Computed values

hexagonal Gd1 Ni5 [P6/mmm], +3% axial strain along [112̄0] at fixed cross-section | PBEsol | total magnetic moment per atom: 1.4 μB per atom [experiment: unstrained Gd1 Ni5 (P6/mmm): saturation moment per atom 1.087 μB (polycrystal, 2 K, SQUID magnetometry up to 7 T)]
trigonal Au1 Cu2 [P3̄m1], -3% strain applied along the [0001] axis | PET-OMAD-S (machine-learned potential) | volume: 13 Å³ per atom
orthorhombic Au3 In1 O2 [Pmma] | PBE | G_VRH: 4.76 GPa | Hill-averaged Young's modulus: 13.86 GPa
HfZrVTe6 [P3m1] | PBE+D3(BJ) | a: 3.790 Å | cell parameter along the c axis: 19.27 Å | theoretical density: 7.526 g/cm³ | average nearest-neighbour interatomic distance: 2.814 Å
AsAl2BN4 [Cm] | PBE0@PBE | theoretical direct gap E_g,dir: 3.472 eV
orthorhombic S4 Sn1 Sr2 [Ama2] | HSE06@PBE | theoretical direct gap E_g,dir: 3.572 eV
monoclinic Hf1 O4 W1 [P2₁/c] | r2SCAN | density of states within about 0.4 eV of the Fermi energy: 0.551 states/eV per atom
hexagonal C2 Si1 Ti1 [P6₃mc], +3% axial strain along [0001] at fixed cross-section | GW (G0W0 from PBE) | theoretical direct gap E_g,dir: 1.681 eV
tetragonal H4 V2 Zr1 [I4₁/a] | PBE+D2 (remark: doubtful: it includes the strain energy of another functional's geometry) | ΔH_f: -0.4 eV atom⁻¹
Mo2Co [Fm-3m], at 2.5 GPa | PBE (remark: not the ground state) | density of states within about 0.2 eV of the Fermi energy: 1.357 states/eV per atom | Fermi velocity averaged over the Fermi surface: 3.209 10⁵ m/s | degree of spin polarisation around E_F: 3.75 %
Ga4P2AsSb [P-42m], on the lattice of In4P2AsSb | PBE | average nearest-neighbour interatomic distance: 2.653 Å | average distance from the Ga site to its 4 nearest neighbors: 2.681 Å
monoclinic N6 Sn1 Zr5 [C2/m] | r2SCAN | theoretical E_gap: 0.0 eV